According to r²SCAN, Sc3C4 in I4/m has an atomic volume of 12.1 Å³ per atom.

According to LDA, Zr3Rh2IrIn3 in P-6 has an atomic volume of 18.0 Å³ per atom.

At the r²SCAN level, LaPtSb in F-43m shows an atomic volume of 26.6 Å³ per atom.

At the r²SCAN level, CaZnSb2 in I4/mmm shows an atomic volume of 25.9 Å³ per atom.

At the r²SCAN level, B6P in R-3m shows an atomic volume of 8.7 Å³ per atom.

At the r2SCAN+rVV10 level, Mg2AlSbN4 in I-4 shows an atomic volume of 12.5 Å³ per atom.

At the r2SCAN+U level, BaMn2(AsO4)2 in R-3 shows an atomic volume of 13.6 Å³ per atom.

According to HSE, YBi2O4I in P4/mmm has an atomic volume of 18.4 Å³ per atom. Experimentally, it has a volume of 18.14 Å³/atom (diffraction).

According to r²SCAN, Na6MgBr8 in Fm-3m has an atomic volume of 27.3 Å³ per atom.

At the r²SCAN level, K2HgSnTe4 in I-4 shows an atomic volume of 40.3 Å³ per atom.

According to r²SCAN, Ti2InC in R-3m has an atomic volume of 15.0 Å³ per atom.

At the r²SCAN level, ScAg3In2 in P6_3/mmc shows an atomic volume of 19.9 Å³ per atom.

According to HSE, Tl2Ge2O5 in Pbcn has an atomic volume of 19.0 Å³ per atom.

At the r²SCAN level, Zn2GeSe4 in I-42m shows an atomic volume of 24.6 Å³ per atom.

At the r²SCAN level, Sc12C5S7 in P-31m shows an atomic volume of 15.7 Å³ per atom.

According to r²SCAN, MgB2S4 in Imma has an atomic volume of 18.5 Å³ per atom.